Bulk modulus, by material and method

### SmMnO3 (Pnma)
| source | value | notes |
|---|---|---|
| r2SCAN | 163 GPa | calculated |
| r2SCAN+U | 164 GPa | calculated |
| expt. | 149 GPa | orthorhombic perovskite, 300 K, synchrotron powder XRD in diamond anvil cell |

### GdNbO4 (C2/c)
| source | value | notes |
|---|---|---|
| r2SCAN | 144 GPa | calculated |
| r2SCAN+rVV10 | 151 GPa | calculated |
| expt. | 164 GPa | powder, high-pressure X-ray diffraction |

### CeCoIn5 (P4/mmm)
| source | value | notes |
|---|---|---|
| revTPSS | 80.1 GPa | calculated |
| r2SCAN+D4 | 68.1 GPa | calculated |
| r2SCAN | 65.4 GPa | calculated |
| LDA | 86.4 GPa | calculated |
| PBE | 65.8 GPa | calculated |
| r2SCAN+D3 | 69.6 GPa | calculated |
| PBEsol | 78.5 GPa | calculated |
| revPBE+D3 | 75.8 GPa | calculated |
| expt. | 72.8 GPa | - |
| expt. | 78.2 GPa | tetragonal HoCoGa5 type, powder, 295 K, high-pressure x-ray diffraction |

### FeSb2O4 (P42/mbc)
| source | value | notes |
|---|---|---|
| r2SCAN+U+rVV10 | 58 GPa | calculated |
| expt. | 49 GPa | 298 K, high-pressure X-ray powder diffraction |